Simulation summary

ErPt3 [Pm-3m] by DFT (PBEsol) => formation energy -1.06 eV/atom [experiment: formation enthalpy = -374.4 kJ/mol, or -0.9701 eV/atom (powder, direct synthesis calorimetry)]